{"compound": "monoclinic K2Cu2PaS4", "space_group": "No. 12", "method": "hybrid DFT (HSE06)", "calculated direct gap E_g^dir [eV]": 1.60}
{"compound": "trigonal SrCd2P2", "space_group": "No. 164", "method": "DFT (r2SCAN)", "calculated direct gap E_g^dir [eV]": 1.22, "expt.": "band gap = 1.29 eV (a direct gap, at 298 K, by photoluminescence, on a powder)"}
{"compound": "Na2Ti3O7", "space_group": "P21/m", "method": "hybrid DFT (HSE06)", "calculated direct gap E_g^dir [eV]": 4.85, "calculated fundamental gap including spin–orbit effects [eV]": 4.81, "expt.": "optical gap = 3.7 eV (pristine, undoped, UV-vis diffuse reflectance)"}
{"compound": "triclinic C19H15N3", "space_group": "No. 2", "method": "hybrid DFT (HSE06)", "calculated direct gap E_g^dir [eV]": 3.79, "calculated fundamental gap including spin–orbit effects [eV]": 3.75}
{"compound": "C17H21N", "space_group": "P-1", "method": "r2SCAN+rVV10", "calculated direct gap E_g^dir [eV]": 3.87}
{"compound": "orthorhombic La3ScTe6", "space_group": "No. 58", "method": "hybrid DFT (HSE06)", "calculated direct gap E_g^dir [eV]": 0.33}
{"compound": "Li2CuO2", "space_group": "C2/m", "method": "r2SCAN+U", "calculated direct gap E_g^dir [eV]": 2.30}
{"compound": "monoclinic CdPSe2S", "space_group": "No. 12", "method": "r2SCAN+rVV10", "calculated direct gap E_g^dir [eV]": 2.26}
{"compound": "hexagonal Pb(SeH)I", "space_group": "No. 186", "method": "hybrid DFT (HSE06)", "calculated direct gap E_g^dir [eV]": 3.15, "calculated fundamental gap including spin–orbit effects [eV]": 1.73, "calculated minimum direct band gap with spin-orbit coupling [eV]": 2.53}
{"compound": "monoclinic LiLa2AsO6", "space_group": "No. 12", "method": "hybrid DFT (HSE06)", "calculated direct gap E_g^dir [eV]": 5.61, "calculated fundamental gap including spin–orbit effects [eV]": 5.37}
{"compound": "orthorhombic Na2B2S5", "space_group": "No. 62", "method": "hybrid DFT (HSE06)", "calculated direct gap E_g^dir [eV]": 3.71, "calculated fundamental gap including spin–orbit effects [eV]": 3.71}
{"compound": "trigonal W2MoSe2S4", "space_group": "No. 156", "method": "hybrid DFT (HSE06)", "calculated direct gap E_g^dir [eV]": 1.58, "calculated fundamental gap including spin–orbit effects [eV]": 1.41, "calculated minimum direct band gap with spin-orbit coupling [eV]": 1.43}
{"compound": "Sr2WMoO6", "space_group": "P21/c", "method": "hybrid DFT (HSE06)", "calculated direct gap E_g^dir [eV]": 1.16}
{"compound": "trigonal Cs2IrAgH6", "space_group": "No. 164", "method": "DFT (r2SCAN)", "calculated direct gap E_g^dir [eV]": 3.38, "calculated fundamental gap including spin–orbit effects [eV]": 3.23}
{"compound": "monoclinic ordered Rb1.5Na0.5AuAs", "space_group": "No. 6", "method": "hybrid DFT (HSE06)", "calculated direct gap E_g^dir [eV]": 1.43, "calculated fundamental gap including spin–orbit effects [eV]": 1.28, "calculated minimum direct band gap with spin-orbit coupling [eV]": 1.37}
{"compound": "monoclinic C3H7ClFN", "space_group": "No. 14", "method": "r2SCAN+rVV10", "calculated direct gap E_g^dir [eV]": 6.03}
{"compound": "triclinic C2H7O2N3", "space_group": "No. 2", "method": "hybrid DFT (HSE06)", "calculated direct gap E_g^dir [eV]": 5.09, "calculated fundamental gap including spin–orbit effects [eV]": 5.04}
{"compound": "trigonal HfTaMoO6", "space_group": "No. 163", "method": "hybrid DFT (HSE06)", "calculated direct gap E_g^dir [eV]": 3.09}
{"compound": "orthorhombic NiIrO4", "space_group": "No. 65", "method": "hybrid DFT (HSE06)", "calculated direct gap E_g^dir [eV]": 0.85}
{"compound": "tetragonal MgInGaS4", "space_group": "No. 82", "method": "hybrid DFT (HSE06)", "calculated direct gap E_g^dir [eV]": 3.34, "calculated fundamental gap including spin–orbit effects [eV]": 3.31}
{"compound": "rhombohedral FrNpBr6", "space_group": "No. 166", "method": "r2SCAN+U", "calculated direct gap E_g^dir [eV]": 0.94, "calculated fundamental gap including spin–orbit effects [eV]": 0.86}
{"compound": "YHTe", "space_group": "P-6m2", "method": "hybrid DFT (HSE06)", "calculated direct gap E_g^dir [eV]": 2.25, "calculated fundamental gap including spin–orbit effects [eV]": 2.12, "calculated minimum direct band gap with spin-orbit coupling [eV]": 2.12}
{"compound": "rhombohedral ordered ZnTe0.5Se0.5", "space_group": "No. 160", "method": "hybrid DFT (HSE06)", "calculated direct gap E_g^dir [eV]": 1.55, "calculated fundamental gap including spin–orbit effects [eV]": 1.26, "calculated minimum direct band gap with spin-orbit coupling [eV]": 1.26, "expt.": "ZnTe0.5Se0.5 (alloy, F-43m): band gap = 2.3 eV, band gap = 2.12 eV"}
{"compound": "monoclinic Fe2InCl8", "space_group": "No. 8", "method": "hybrid DFT (HSE06)", "calculated direct gap E_g^dir [eV]": 1.36}
{"compound": "monoclinic KLiWF6", "space_group": "No. 15", "method": "hybrid DFT (HSE06)", "calculated direct gap E_g^dir [eV]": 2.22}
{"compound": "tetragonal Ca122", "space_group": "No. 139", "method": "hybrid DFT (HSE06)", "calculated direct gap E_g^dir [eV]": 0.57}
{"compound": "tetragonal KTl4F5", "space_group": "No. 87", "method": "hybrid DFT (HSE06)", "calculated direct gap E_g^dir [eV]": 4.15, "calculated fundamental gap including spin–orbit effects [eV]": 3.78, "calculated minimum direct band gap with spin-orbit coupling [eV]": 3.99}
{"compound": "RuOF", "space_group": "P42/m", "method": "hybrid DFT (HSE06)", "calculated direct gap E_g^dir [eV]": 1.78}
{"compound": "triclinic Ca2Co2B2P4O16(OH)2·4H2O", "space_group": "No. 2", "method": "hybrid DFT (HSE06)", "calculated direct gap E_g^dir [eV]": 5.02}
{"compound": "monoclinic SnSeS", "space_group": "No. 12", "method": "hybrid DFT (HSE06)", "calculated direct gap E_g^dir [eV]": 1.43, "calculated fundamental gap including spin–orbit effects [eV]": 1.19, "calculated minimum direct band gap with spin-orbit coupling [eV]": 1.39, "expt.": "SnSeS (alloy, P-3m1): band gap = 1.59 eV (nanostructure, diffuse reflectance)"}
{"compound": "CeZrN2Te", "space_group": "P21/m", "method": "hybrid DFT (HSE06)", "calculated direct gap E_g^dir [eV]": 1.17, "calculated fundamental gap including spin–orbit effects [eV]": 1.05, "calculated minimum direct band gap with spin-orbit coupling [eV]": 1.06}
{"compound": "tetragonal Ba3Cu2HgO6", "space_group": "No. 123", "method": "r2SCAN+U", "calculated direct gap E_g^dir [eV]": 1.60, "calculated fundamental gap including spin–orbit effects [eV]": 0.78}